Simulation summary

[PBEsol] monoclinic ordered Hf0.5Ti0.5NbN2 (P2/m, monoclinic), uniaxial strain ε = -2% along [010]: a-axis lattice constant = 5.354 Å, lattice parameter b = 3.024 Å, unit-cell parameter c = 5.402 Å, density = 9.392 g/cm3, mean NN distance = 2.154 Å, shortest Nb–neighbor distance in the first coordination shell = 2.184 Å
[PBEsol] Pb2HfNbO6 (P4/mmm), +1.5% biaxial strain in the (001) plane: a-axis lattice constant = 4.132 Å, unit-cell parameter c = 8.078 Å, density = 9.412 g/cm3, mean NN distance = 2.204 Å, shortest Hf–neighbor distance in the first coordination shell = 2.058 Å, maximum first-shell bond length around hafnium = 2.066 Å
[PBEsol] hexagonal Be (beryllium) (P63/mmc, hexagonal), under biaxial strain of +0.8% in the (0001) plane: a-axis lattice constant = 2.275 Å, unit-cell parameter c = 3.561 Å, density = 1.875 g/cm3, mean NN distance = 2.213 Å, shortest Be–neighbor distance in the first coordination shell = 2.213 Å, maximum first-shell bond length around beryllium = 2.275 Å [measured: unstrained Be (P63/mmc): density = 1.84 g/cm³ (wire); unstrained Be (hcp, P63/mmc): a = 2.286, c = 3.589 Å (single crystal, 300 K, single-crystal energy-dispersive XRD)]
[rev-vdW-DF2] monoclinic MgGeTe3 (Pm, monoclinic), under biaxial strain of -1.2% in the (001) plane: a-axis lattice constant = 9.883 Å, lattice parameter b = 4.275 Å, unit-cell parameter c = 14.02 Å, density = 5.380 g/cm3, mean NN distance = 2.827 Å, shortest Te–neighbor distance in the first coordination shell = 2.786 Å
[PBEsol] orthorhombic HgCd2BeTe4 (Pmm2, orthorhombic): a-axis lattice constant = 4.413 Å, lattice parameter b = 8.836 Å, unit-cell parameter c = 6.325 Å, density = 6.362 g/cm3, mean NN distance = 2.628 Å
[r2SCAN] tetragonal ordered W0.5Mo0.5O3 (P4/mmm, tetragonal), at p = 4 GPa: a-axis lattice constant = 3.781 Å, unit-cell parameter c = 7.561 Å, density = 5.773 g/cm3, mean NN distance = 1.888 Å, shortest Mo–neighbor distance in the first coordination shell = 1.885 Å, maximum first-shell bond length around molybdenum = 1.890 Å
[r2SCAN] orthorhombic GeO2 (germanium dioxide) (Pccn, orthorhombic), under biaxial strain of +4.5% in the (001) plane: a-axis lattice constant = 5.195 Å, lattice parameter b = 9.167 Å, unit-cell parameter c = 8.355 Å, density = 3.493 g/cm3, mean NN distance = 1.746 Å, shortest Ge–neighbor distance in the first coordination shell = 1.733 Å [measured: unstrained GeO2 (rutile, P42/mnm): density = 6.286 g/cm³ (293 K, X-ray)]
[PBE] orthorhombic Sn2CuAg5 (Pmm2, orthorhombic): a-axis lattice constant = 4.814 Å, lattice parameter b = 5.947 Å, unit-cell parameter c = 5.209 Å, density = 9.357 g/cm3, mean NN distance = 2.925 Å, shortest Ag–neighbor distance in the first coordination shell = 2.893 Å
[PBEsol] trigonal Zn5CdSe6 (P3m1, trigonal): a-axis lattice constant = 4.024 Å, unit-cell parameter c = 19.96 Å, density = 5.417 g/cm3, mean NN distance = 2.456 Å
[r2SCAN] monoclinic ordered Al0.25In0.75N (Cm, monoclinic), under biaxial strain of -1.5% in the (010) plane: a-axis lattice constant = 12.41 Å, lattice parameter b = 3.470 Å, unit-cell parameter c = 5.866 Å, density = 6.354 g/cm3, mean NN distance = 2.010 Å, shortest N–neighbor distance in the first coordination shell = 1.892 Å
[PBE] CuGaSiO4 (Cc), +3% biaxial strain in the (001) plane: a-axis lattice constant = 6.229 Å, lattice parameter b = 11.05 Å, unit-cell parameter c = 5.707 Å, density = 4.343 g/cm3, mean NN distance = 1.708 Å, shortest Ga–neighbor distance in the first coordination shell = 1.846 Å
[PBEsol] Na2ScBiSb (P4/nmm), at 1.5 GPa: a-axis lattice constant = 4.182 Å, unit-cell parameter c = 16.32 Å, density = 4.907 g/cm3, mean NN distance = 2.994 Å, shortest Bi–neighbor distance in the first coordination shell = 2.978 Å, maximum first-shell bond length around bismuth = 3.371 Å